According to GGA-PBEsol, CaSiCl₆ in Fm-3m has a ΔHf of -1.5 eV atom⁻¹.
According to DFT-LDA, C₉Fe₃O₉Te₂ in P-1 (pressurized to 1.5 GPa) (remark: doubtful) has a hole eff. mass (directional harmonic avg.) of 5.203 m0.
At the r2SCAN meta-GGA level, triclinic bismuth orthoniobate (under biaxial strain of -0.5% in the (010) plane) shows a first-shell O bond distance (max.) of 2.362 angstrom and a lattice strain perpendicular to the (010) planes of 0.365 %.
At the HSE06 hybrid DFT level, Ti₃Co₂RuSi₃ in Amm2 shows a computed VBM–CBM gap of 0.0 eV.
When NiAl (Pm-3m) is measured, the Poisson's ratio is 0.313 (polycrystal, 295 K). When NiAl (B2, Pm-3m) is measured, the shear modulus is 71.5 GPa (298 K). When NiAl (Pm-3m) is measured, the Young's modulus is 188 GPa. According to r2SCAN meta-GGA, nickel monoaluminide in P2₁3 (remark: doubtful) has a shear modulus (VRH average) of 92.47 GPa, a VRH-averaged elastic modulus E of 234.9 GPa, a νH of 0.270, a longitudinal sound velocity vl (polycrystalline) of 7.034 km/s, an isotropic aggregate VS of 3.949 km/s and a Debye temperature from elastic constants of 571.5 K.
At the GGA-PBEsol level, Fe7GaN2 in P4/mmm shows a density of states within about 0.2 eV of the Fermi energy of 1.063 states/eV per atom, a spin polarization near the Fermi level of -28.37 %, a maximum site-projected spin moment of 2.939 μ_B, a MAE (positive for easy axis) of -0.002 meV atom⁻¹, a magnetocrystalline anisotropy energy per unit volume (positive values favor an easy axis) of -0.033 MJ/m³ and a local orbital moment on the most magnetic species of 0.036 μ_B.
At the PET-OMat-S (machine-learned potential) level, Hf₄FeCuP₂ in Pm shows a shear modulus (VRH average) of 75.70 GPa, a VRH-averaged elastic modulus E of 195.4 GPa, a νH of 0.291, a longitudinal sound velocity vl (polycrystalline) of 4.769 km/s, an isotropic aggregate VS of 2.590 km/s and a Debye temperature from elastic constants of 338.1 K.
At the evGW0@r²SCAN level, ordered AlP₀.₅As₀.₅ in Pmn2₁ (+2.4% uniaxial deformation along [010], cell otherwise fixed) shows a computed VBM–CBM gap of 2.3 eV.
According to r2SCAN meta-GGA, Ti₂NbSn in P4₂/mmc has a ρ of 6.969 g/cm3, an average nearest-neighbour interatomic distance of 2.701 angstrom, a lattice parameter a of 5.307 angstrom, a cell length c of 5.199 angstrom and a mean distance between the niobium site and the 14 closest atoms of 3.068 angstrom.
According to SevenNet-0+D3(BJ) (machine-learned potential), Ga4Al4Te3SeS4 in P3m1 (-4.5% uniaxial strain along [11-20]) has a strain energy of 7.112 meV atom⁻¹ and a σ (uniaxial, tension positive) of -2.010 GPa.
According to vdW-DF, Pt₂In₃ in P-3m1 (uniaxial [11-20] strain of -2%) has a density of states within about 0.2 eV of the Fermi energy of 0.258 states/eV per atom.
At the ωB97X level, YScCO in P6₃mc (lattice fixed to that of YAlCO) shows a computed Eg^dir of 7.217 eV and a median energy of optical transitions of 11.51 eV.